Calculated properties

Task: estimate the DFT-HSE06 result for IrCuO4 in I4_1md.
Answer: formation energy -0.4 eV per atom

Task: estimate the r2SCAN+D3(BJ) result for HfTi4S10 in P-3m1.
Answer: computed minimum direct band gap 0.673 eV

Q: What does MS1 give for HfPdAu6 in C2 (remark: doubtful: it includes the strain energy of another functional's geometry)?
A: The formation energy is -0.3 eV per atom.

Q: What does DFT-HSE06 give for MnAl2TiO6 in R3 (remark: not the ground state)?
A: The isotropic shear modulus μ (Hill approximation) is 104.5 GPa, the VRH-averaged elastic modulus E is 270.0 GPa, the elastic constant C11 is 402.8 GPa, the elastic constant C12 is 182.8 GPa, the elastic constant C13 is 113.1 GPa and the elastic constant C33 is 339.8 GPa.

Task: estimate the HSE06+D3(BJ) result for C14H14N4O6 in P-1 (uniaxial [100] strain of +1.5%).
Answer: computed VBM–CBM gap 3.5 eV

Task: estimate the SevenNet-0 (machine-learned potential) result for Ag2HgSiSe4 in Pmn2_1 (remark: without LO-TO splitting).
Answer: highest-frequency Γ mode without LO–TO splitting 388 cm-1

Q: What does DFT-r2SCAN give for Hf3TaAl2C2 in P-3m1 (P-3m1 atomic arrangement with 17% mixed pairs)?
A: The electronic DOS in a window of about ±0.4 eV centered on the Fermi energy is 0.292 states/eV per atom and the energy relative to the P3m1 ordering is 0.184 meV/atom.

Task: estimate the WC result for Hf3Pt2NiSi3 in P3m1 (remark: doubtful: it includes the strain energy of another functional's geometry).
Answer: formation energy -0.9 eV per atom

Q: What does GFN1-xTB (tight binding) give for W3MoSe8 in P-6m2?
A: The volume is 19 Å³ per atom.

Task: estimate the DFT-r2SCAN result for VRh3 in Pm-3m.
Answer: volume 13 Å³ per atom
As measured, it has a volume of 13.55 Å³/atom (diffraction).

Task: estimate the PBE0 result for HfSiO4 in Cmmm.
Answer: computed minimum direct band gap 4.266 eV

Task: estimate the PET-OMat-S (machine-learned potential) result for MnCoPd2Ni2 in P2/m.
Answer: bulk modulus K 171 GPa